DFT results

With HSE06, we obtain for BaVN₃ [No. 63] (at 8 GPa) (remark: doubtful) a computed bandgap energy of 0.3 eV.
Calculations on LaAuSe₂ [No. 58] with r2SCAN+D3(BJ) yield an electron band mass of 0.41 m_0.
Calculations on Ca₂LaBiO₆ [No. 12] with r2SCAN yield a computed bandgap energy of 2.1 eV.
Calculations on EuGe2-type barium disilicide (at 6 GPa) with PBEsol yield a N(E) within ~0.2 eV of E_F of 0.386 states/eV per atom, an avg. Fermi velocity v_F of 5.826 10⁵ m/s, a direction-averaged Drude plasma frequency of 4.487 eV, a basal-plane Drude plasma energy ħω_p of 4.867 eV, a Drude ħω_p (c-axis component) of 3.610 eV and a (ρλ)_avg over directions of 17.59 10⁻¹⁶ Ω m².
Calculations on LaAg2Au2 [Immm] with vdW-DF-C09 yield an E_f of -0.4 eV per atom.
With PBEsol, we obtain for Ta (tantalum metal) [No. 229] (+2.4% uniaxial strain along [111]) (remark: doubtful: two programs disagree under PBEsol) an electron-phonon resistivity at 300 K of 14 μΩ·cm. As measured, unstrained Ta (Im-3m) has a resistivity of 12.45 μΩ cm (293 K).
Calculations on NaRhS₂ [No. 166] with r2SCANh yield a computed min. direct gap of 2.029 eV.
Calculations on TiPtCuIn [No. 216] with PBEsol yield an elastic modulus C44 of 82.24 GPa and a Poisson's ratio (Hill) of 0.414.
Calculations on CdAg2SnTe4 [I-42m] with PBEsol yield an E_f of -0.2 eV per atom.
With rigid-ion Morse (force field), we obtain for Ruddlesden-Popper strontium orthotitanate (+1.5% shear strain between [100] and [001]) a total energy per atom referenced to zero strain of 0.472 meV/atom and a shear stress of 0.730 GPa.
Calculations on CaLa₃ [No. 187] with HSE06 yield a N(E) within ~0.2 eV of E_F of 1.461 states/eV per atom.
With CHGNet 0.3.0 (machine-learned potential), we obtain for ZnRhF6 [R-3] (remark: without LO-TO splitting) a highest-frequency Γ mode without LO–TO splitting of 549 cm-1.
Calculations on Hf₃Si₂ [No. 127] (+1% biaxial strain in the (001) plane, other dimensions held) with MS-PBEl yield a computed bandgap energy of 0.0 eV.
Calculations on Li2RaSiS4 [I-42m] with PET-MAD-S 1.6 (machine-learned potential) yield an E_f of -1.5 eV per atom.
Calculations on YInGa2N4 [I-4] (-3.6% biaxial strain in the (001) plane) with PBEsol (remark: without LO-TO splitting) yield a highest-frequency Γ mode without LO–TO splitting of 644 cm-1.
With rev-vdW-DF2, we obtain for coloradoite (mercuric telluride) an average volume per atom of 36 Å³/atom. As measured, it has a volume of 34.01 Å³/atom (diffraction).
Calculations on In₂Ga₃As₂Sb₃ [No. 160] (+1% biaxial strain in the (10-10) plane, other dimensions held) with r2SCAN yield a lowest q = 0 optical phonon frequency ν_opt (minus sign if imaginary) of 31.06 cm-1.
With PET-OMat-S (machine-learned potential), we obtain for Pt₄Pd₃Si [No. 139] (+3.38% shear strain between [110] and [001]) a lowest q = 0 optical phonon frequency ν_opt (minus sign if imaginary) of 61.67 cm-1.
Calculations on β-WB [Cmcm] (+1% uniaxial strain along [001]) with HSE06 yield a lowest q = 0 optical phonon frequency ν_opt (minus sign if imaginary) of 164.3 cm-1.
With PBEsol, we obtain for Sr₂MgAlIn₂ [No. 8] (+1.5% uniaxial strain along [010]) an average volume per atom of 28 Å³/atom.
With PBEsol, we obtain for SrPb5Te6 [C2/m] (at 1.5 GPa) (remark: doubtful) a static dielectric constant ε_0 of 74.
Calculations on Hf2Ni2GaSb [I-42d] with PBEsol+DMFT yield a largest long-lived d-shell local moment in the paramagnetic state of 0.025 μ_B and a max. d-shell μ_inst of 1.006 μ_B.
With DD-r2SCANH, we obtain for KTlGe₂Br₆ [No. 146] a computed min. direct gap of 4.731 eV.
With PBEsol, we obtain for LaMgGa₂Al [No. 119] a lowest q = 0 optical phonon frequency ν_opt (minus sign if imaginary) of 89.41 cm-1, an e-ph resistivity at 300 K (I ∥ ab) of 35.60 μΩ·cm, a phonon-limited resistivity along the c axis at 300 K of 22.65 μΩ·cm, a total EPC strength λ of 0.470 and an electron mean free path at 300 K of 5.987 nm.